Li2Co12P7 in P-6 was studied in r2SCAN, where its fractional change in magnetic moment per fractional change in volume equals 5.46 and its K equals 191 GPa.
scandium gallium antimonide (Sc10Ga3Sb3) in P-62m was studied in r2SCAN, where its EFG Vzz (Ga) equals 6.68 ×10²¹ V/m², its asymmetry parameter of the electric field gradient at Ga equals 0.35, its Ga quadrupolar coupling magnitude equals 27.6 MHz, its highest Ga NQR frequency equals 14.1 MHz, its EFG Vzz (Sb) equals 11.0 ×10²¹ V/m² and its asymmetry parameter of the electric field gradient at Sb equals 0.14.
copper nickel palladium telluride (CuNi3Pd2Te8) in R3m was studied in r2SCAN, where its enthalpy of formation equals -0.2 eV per atom.
potassium lithium titanium telluride (KLiTiTe3) in P2_1/m was studied in r2SCAN+rVV10, where its electron effective mass along the b axis equals 0.46 m0, its conduction-band effective mass along a equals 1.4 m0 and its effective mass of electrons along the ab-plane normal equals 28 m0.
Within r2SCAN+rVV10, rubidium barium chloride (Rb6BaCl8) in Fm-3m is found to have an EFG Vzz (Rb) of 0.89 ×10²¹ V/m², an asymmetry parameter of the electric field gradient at Rb of 0.69, a Rb quadrupolar coupling magnitude of 2.87 MHz, a highest Rb NQR frequency of 1.54 MHz and an EFG Vzz (Ba) of 0.00 ×10²¹ V/m².
Ag2SiTe3 in Imm2 was studied in r2SCAN+rVV10, where its mean net atomic charge of Ag from Bader analysis equals 0.14 e, its mean net atomic charge of Si from Bader analysis equals 0.78 e and its mean net atomic charge of Te from Bader analysis equals -0.35 e.
Within r2SCAN+U shifted to the HSE06 gap, potassium manganese oxide (K4MnO4) in P-1 is found to have a refractive index n (λ → ∞) of 1.73, a clamped-ion dielectric permittivity ε(∞) of 2.99, a refractive index at 589 nm of 1.79, a long-wavelength refractive-index anisotropy of 0.085, a birefringence at 589 nm of 0.106 and a photon energy hν at the 1 per micron onset of direct absorption of 2.53 eV.
intermetallic ZrNiGa in P-62m was studied in r2SCAN, where its absorptive part ε2 of the interband dielectric function averaged from 800 to 2500 nm equals 26.
Within r2SCAN+U, bismuth chromium hafnium oxide (BiCrHfO6) in P4_2nm is found to have a conduction-band effective mass of 1.10 m0.
intermetallic BaPd4Bi2 in I4/mcm was studied in r2SCAN, where its Ba-5d N(EF) per eV per Ba atom equals 0.44, its Pd-4d N(EF) per eV per Pd atom equals 0.36, its Bi-6s N(EF) per eV per Bi atom equals 0.095 and its Bi-6p N(EF) per eV per Bi atom equals 0.69.
RbKB2Br8 in R-3 was studied in r2SCAN+rVV10 shifted to the HSE06 gap, where its refractive index n (λ → ∞) equals 1.76, its clamped-ion dielectric permittivity ε(∞) equals 3.09, its refractive index at 589 nm equals 1.79, its long-wavelength refractive-index anisotropy equals 0.013, its birefringence at 589 nm equals 0.014 and its Abbe's number equals 39.
Ni2RhIr2 in C2/m was studied in r2SCAN, where its EFG Vzz (Ni) equals 0.38 ×10²¹ V/m², its asymmetry parameter of the electric field gradient at Ni equals 0.79, its Ni quadrupolar coupling magnitude equals 1.47 MHz, its highest Ni NQR frequency equals 0.809 MHz, its EFG Vzz (Rh) equals 2.08 ×10²¹ V/m² and its asymmetry parameter of the electric field gradient at Rh equals 0.37.
zirconium palladium phosphide (Zr6PdP2) in P-62m was studied in r2SCAN, where its first-neighbor distance r(Zr–Pd) equals 2.67 Å and its first-neighbor distance r(Zr–P) equals 2.77 Å.
Within r2SCAN, intermetallic Y2CoPt3Ga4 in P-4m2 is found to have a DOS at the Fermi level of 0.58 per eV per atom.
Within r2SCAN shifted to the HSE06 gap + SOC, intermetallic RbCaBi in P4/nmm is found to have an ordinary refractive index at 589 nm of 3.37 and a refractive index n in the crystallographic c direction at λ = 589 nm of 3.29.
intermetallic Sc3Ir2Ga4 in C2/m was studied in r2SCAN, where its L* (CIELAB colour) equals 75, its CIELAB a* (+ red, − green) equals 2, its b* value equals 2 and its CIE 1976 a,b chroma equals 2.
Within r2SCAN, CaCu4Ge2 in R-3m is found to have an EFG Vzz (Ca) of -0.61 ×10²¹ V/m², an asymmetry parameter of the electric field gradient at Ca of 0.00, a Ca quadrupolar coupling magnitude of 0.603 MHz, a highest Ca NQR frequency of 0.129 MHz, an EFG Vzz (Ge) of -5.22 ×10²¹ V/m² and an asymmetry parameter of the electric field gradient at Ge of 0.00.
Within HSE06, intermetallic Pt12In3Bi in P4/mmm is found to have a calculated energy gap of 0.0 eV.
Sr2Ag(BO3)2 in C2/m was studied in r2SCAN, where its b-axis hole effective mass equals 0.35 m0 and its mh at 21° to the (001) plane normal equals 21 m0.
Within r2SCAN, intermetallic Li2AuSn2 in I4_1/amd is found to have a L* (CIELAB colour) of 65, a CIELAB a* (+ red, − green) of 4, a b* value of -10 and a CIE 1976 a,b chroma of 11.
Rb2GeTeSe2 in C2/m was studied in r2SCAN+rVV10, where its conduction-band effective mass equals 0.97 m0.
Within r2SCAN, sodium thulium scandium selenide (Na4TmSc3Se8) in R-3m is found to have an enthalpy of formation of -1.9 eV per atom.
Within HSE06, CsTl2AsCl6 in R-3 is found to have a calculated energy gap of 4.2 eV.
copper tin fluoride (CuSnF6) in P-1 was studied in r2SCAN shifted to the HSE06 gap, where its n (λ = 589 nm, E at 49° to a) equals 1.46, its real part of the refractive index at 589 nm with the electric field 31° off the b axis equals 1.48 and its RI at 589 nm (49° from the c axis) equals 1.49.
intermetallic Pd3In in Pmmn was studied in r2SCAN, where its L* (CIELAB colour) equals 82, its CIELAB a* (+ red, − green) equals 0.00, its b* value equals 5 and its CIE 1976 a,b chroma equals 5.
Within r2SCAN+rVV10, C3H7NO5 in P2_1/c is found to have a b-axis hole effective mass of 2.9 m0 and an effective mass of holes at 10° to the a-axis of 24 m0.
half-Heusler MgAuSn in F-43m was studied in r2SCAN, where its V/N equals 22 Å³ per atom. In the lab, it shows a volume of 21.95 Å³/atom (diffraction).
Within r2SCAN, intermetallic Cu5Zn2Al2 in C2/m is found to have an elastic stiffness constant C11 of 195 GPa, an elastic stiffness constant C12 of 139 GPa, an elastic stiffness constant C13 of 74.7 GPa, an elastic stiffness constant C22 of 146 GPa, an elastic stiffness constant C23 of 136 GPa and an elastic stiffness constant C33 of 205 GPa.
Within r2SCAN, intermetallic Y6RhGa2 in P-62m is found to have a bulk elastic modulus of 65 GPa.
potassium indium phosphide (K3InP2) in Ibam was studied in r2SCAN+rVV10, where its mean net atomic charge of K from Bader analysis equals 0.75 e, its mean net atomic charge of In from Bader analysis equals 0.76 e and its mean net atomic charge of P from Bader analysis equals -1.51 e.
potassium uranium tin oxide (K2USnO6) in Fm-3m was studied in r2SCAN, where its energy above the ground-state hull equals 0.0 meV atom⁻¹, its cohesive energy per atom equals 5.31 eV per atom, its ρ equals 6.16 g/cm3 and its formation enthalpy with spin-orbit coupling equals -2.583 eV per atom.
Within r2SCAN, La8CuAl2 in C2/m is found to have an Al quadrupolar coupling magnitude of 4.25 MHz and a highest Al NQR frequency of 1.20 MHz.